DFT results

[GGA-PBEsol] rock-salt CaTe: compression modulus = 41 GPa [experiment: bulk modulus 42 GPa (powder)]
[GGA-PBEsol] W3Re intermetallic (P42/mmc): compression modulus = 331 GPa
[GGA-PBEsol] NaCl-type InSe: compression modulus = 60 GPa [experiment: bulk modulus 51.2 GPa (rock-salt, high-pressure phase, extrapolated to zero pressure, powder XRD)]
[r²SCAN] Ti2NbAl5 intermetallic (P4/mmm): compression modulus = 125 GPa
[GGA-PBEsol] MoWGe2Si2 (P4/mmm): compression modulus = 205 GPa
[GGA-PBEsol] rock-salt NbC (Fm-3m): compression modulus = 322 GPa [experiment: bulk modulus 300 GPa (ultrasonic)]
[GGA-PBEsol] zinc-blende GaSb (F-43m), -1% biaxial strain in the (001) plane: compression modulus = 55 GPa [experiment: unstrained GaSb (F-43m): bulk modulus 56 GPa (polycrystal, 298 K)]
[PET-OMat-S (machine-learned potential)] Al2InPAs2 (I-4m2): compression modulus = 64 GPa
[GGA-PBEsol] TaRuSb (F-43m): compression modulus = 195 GPa
[GGA-PBE] B1 RbF: compression modulus = 25 GPa [experiment: bulk modulus 26.2 GPa (NaCl structure, 298 K, adiabatic)]
[GGA-PBEsol] YGa2 intermetallic (P6/mmm): compression modulus = 81 GPa
[PET-OMAD-S (machine-learned potential)] ordered RuGe0.25Si0.75 (R3): compression modulus = 189 GPa
[PET-OMat-S (machine-learned potential)] AlB2-type VB2 (P6/mmm): compression modulus = 275 GPa [experiment: bulk modulus 322 GPa]
[GGA-PBEsol] MgZnO2 (R3m), +0.75% biaxial strain in the (0001) plane: compression modulus = 127 GPa
[GGA-PBEsol] CaCN2 (R-3m), +0.8% biaxial strain in the (0001) plane: compression modulus = 72 GPa
[GGA-PBEsol] ordered InSb0.5As0.5 (P-4m2): compression modulus = 48 GPa
[PET-OMAD-S (machine-learned potential)] ordered MgSe0.75S0.25 (Pm-3m): compression modulus = 67 GPa
[PET-OMAD-S (machine-learned potential)] HfMoSi (P3m1): compression modulus = 147 GPa
[GGA-PBEsol] ordered GaP0.75As0.25 (P-4m2): compression modulus = 81 GPa
[PET-OMat-S (machine-learned potential)] ordered W0.5Mo0.5N (P3m1): compression modulus = 277 GPa
[GGA-PBEsol] CoB (Pm-3m): compression modulus = 350 GPa
[PET-OMAD-S (machine-learned potential)] ordered Sn0.75Si0.25O2 (Immm): compression modulus = 199 GPa
[GGA-PBEsol] Heusler GaCu2Sc: compression modulus = 120 GPa
[GGA-PBE] rock-salt NaCl (Fm-3m): compression modulus = 24 GPa [experiment: bulk modulus 25 GPa (B1 rock salt, 300 K, earlier elasticity measurements)]
[PET-OMAD-S (machine-learned potential)] ilmenite TiMgO3, at 7.5 GPa: compression modulus = 202 GPa [experiment: TiMgO3 (R-3): bulk modulus 161 GPa (single crystal, high-pressure single-crystal X-ray diffraction)]
[GGA-PBEsol] B4 MgSe: compression modulus = 48 GPa [experiment: MgSe (Fm-3m): bulk modulus 62.8 GPa (powder, energy-dispersive X-ray diffraction under pressure)]
[r²SCAN] hafnium molybdenum nitride (HfMoN) (P3m1): compression modulus = 237 GPa
[GGA-PBEsol] sphalerite (ZnS), -1% biaxial strain in the (001) plane: compression modulus = 83 GPa [experiment: unstrained ZnS (sphalerite, F-43m): bulk modulus 77.1 GPa (298 K, adiabatic, from single-crystal constants)]
[PET-OMAD-S (machine-learned potential)] LaIn3 (Pm-3m): compression modulus = 58 GPa
[GGA-PBEsol] zinc selenide (ZnSe): compression modulus = 66 GPa [experiment: bulk modulus 62.4 GPa (zincblende)]
[PET-MAD-S 1.6 (machine-learned potential)] PtAu intermetallic (P4/mmm) (remark: doubtful: it relaxed to a cell whose proportions differ from the given one's by over 8%): compression modulus = 172 GPa
[GGA-PBEsol] L10 AuCu (P4/mmm): compression modulus = 171 GPa [experiment: AuCu (alloy, Fm-3m): bulk modulus 163 GPa ((C11+2C12)/3 from measured elastic constants)]